Computed values

Q: What does r2SCAN give for GaPt2Mn (P4/mmm, tetragonal) (remark: not the ground state; without LO-TO splitting)?
A: The ω_max(Γ) is 224 cm⁻¹.

Task: estimate the PBEsol result for Mo3W5 (P-4m2, tetragonal) (remark: without LO-TO splitting).
Answer: ω_max(Γ) 275 cm⁻¹

Task: estimate the PBEsol result for FeSc2Mg3 (P4/mmm, tetragonal) (remark: without LO-TO splitting).
Answer: ω_max(Γ) 289 cm⁻¹

Q: What does HSE06 give for CoMn (Pm-3m, cubic) (remark: doubtful; without LO-TO splitting)?
A: The ω_max(Γ) is 246 cm⁻¹.

Q: What does PBEsol give for zinc-blende indium monophosphide (F-43m, cubic) (+2.4% uniaxial strain along [110]) (remark: without LO-TO splitting)?
A: The ω_max(Γ) is 296 cm⁻¹.
As measured, unstrained InP (zinc blende (B3), F-43m) has a highest zone-centre phonon of 306.9 cm⁻¹ (confocal micro-Raman).

Q: What does PET-MAD-S 1.6 (machine-learned potential) give for RbCl2F (P4/mmm, tetragonal) (+1% uniaxial strain along [100], other dimensions held) (remark: without LO-TO splitting)?
A: The ω_max(Γ) is 468 cm⁻¹.

Q: What does PET-MAD-S 1.6 (machine-learned potential) give for In4Ag2Ti (P4/mmm, tetragonal) (remark: without LO-TO splitting)?
A: The ω_max(Γ) is 187 cm⁻¹.

Task: estimate the MACE-MPA-0 (machine-learned potential) result for Ti2SrN3 (Immm, orthorhombic) (remark: without LO-TO splitting).
Answer: ω_max(Γ) 521 cm⁻¹

Task: estimate the r2SCAN result for Fe3Ge (Pm-3m, cubic) (remark: without LO-TO splitting).
Answer: ω_max(Γ) 300 cm⁻¹

Q: What does HISS give for BaCaSe2 (P63/mmc) (on the lattice of BaCaS2) (remark: without LO-TO splitting)?
A: The ω_max(Γ) is 280 cm⁻¹.

Q: What does r2SCAN give for SnCuRh2 (Fm-3m, cubic) (on the lattice of Rh2CuGe) (remark: without LO-TO splitting)?
A: The ω_max(Γ) is 265 cm⁻¹.

Q: What does PBEsol give for Al6Ga3ZrHf2 (Fmmm, orthorhombic) (at 4 GPa) (remark: without LO-TO splitting)?
A: The ω_max(Γ) is 357 cm⁻¹.